Computed values

## rhombohedral ordered MgS0.5Te0.5 (space group R3m), (0001) biaxial strain, ε = +3%
r²SCAN results
computed smallest valence-to-conduction band gap at the same k-point: 2.188 eV

## Zn6S5Se (space group Pmm2)
HSE results
computed smallest valence-to-conduction band gap at the same k-point: 2.906 eV

## rhombohedral ordered Zn0.25Mg0.75S0.75Se0.25 (space group R3m)
mTASK results
computed smallest valence-to-conduction band gap at the same k-point: 4.267 eV

## trigonal ordered Sc1.5In0.5YN3 (space group P3m1)
r2SCAN+SOC results
computed smallest valence-to-conduction band gap at the same k-point: 1.420 eV

## tetragonal CsLiS (space group P4/nmm)
GGA-PBEsol results
computed smallest valence-to-conduction band gap at the same k-point: 2.500 eV

## trigonal ordered Ga0.25Al0.75N (space group P3m1), +1.2% uniaxial deformation along [0001]
DD-r2SCANH results
computed smallest valence-to-conduction band gap at the same k-point: 5.336 eV
observed: Ga0.25Al0.75N (alloy, P63mc): band gap 5.2 eV (film, doped, 295 K, photoluminescence)

## Ga2SeTe2 (space group Imm2), at 4 GPa
HSE results
computed smallest valence-to-conduction band gap at the same k-point: 1.806 eV
observed: Ga2SeTe2 (defect zincblende with ordered vacancy planes, F-43m) at ambient pressure: band gap 1.22 eV (optical transmission and reflectance)

## tetragonal Ga4NAs2Sb (space group I-4)
HSEsol+SOC results
computed smallest valence-to-conduction band gap at the same k-point: 0.267 eV

## SrMg3O4 (space group Cmmm), on the lattice of CaMg3O4
HSE results
computed smallest valence-to-conduction band gap at the same k-point: 5.418 eV

## LiLaS2 (space group P-3m1)
SCAN0 results
computed smallest valence-to-conduction band gap at the same k-point: 4.220 eV

## hexagonal RbAgTe (space group P-6m2), in the CsAgTe lattice
r²SCAN results
computed smallest valence-to-conduction band gap at the same k-point: 0.701 eV

## monoclinic HgTlGaSnBr4 (space group Cm)
GGA-PBEsol results
computed smallest valence-to-conduction band gap at the same k-point: 1.403 eV